First-principles data

PET-OMat-S (machine-learned potential) gives InY2AlN4 [P3m1] a B0 of 117 GPa.

PET-OMat-S (machine-learned potential) gives MgAu3 [P63/mmc] a wavenumber of the lowest-lying optical phonon at the Brillouin zone centre (negative if imaginary) of 47.10 cm^-1.

WC predicts that BiVO4 [P4/nbm] has a computed band gap of 1.35 eV.

Experimentally, Nd2CuO4 (I4/mmm) has a volume of 13.53 Å³/atom (diffraction). GGA-PBEsol gives Nd2CuO4 [I4/mmm] an atomic volume of 12.7 Å³/atom.

In the lab, HfN (Fm-3m) shows a formation enthalpy of -368.84 kJ/mol (298 K). RPBE gives HfN [P63mc] (remark: doubtful: it includes the strain energy of another functional's geometry) a heat of formation of -1.33 eV/atom.

LDA predicts that AgInSn [Cm] has a density of 8.104 g/cm^3, an average nearest-neighbor distance of 2.812 angstrom, a lattice parameter along the a axis of 15.28 angstrom, a cell parameter along the b axis of 4.653 angstrom, a lattice parameter c of 6.521 angstrom and an angle β between the conventional lattice vectors a and c of 115.1 degrees.

MACE-MPA-0 (machine-learned potential) gives Li7TaO6 [R3] an atomic volume of 9.6 Å³/atom.

GGA-PBE gives WC-type NbN [P-6m2] (-1.2% biaxial strain in the (10-10) plane) (remark: without LO-TO splitting) a top zone-centre optical mode of 548 cm^-1.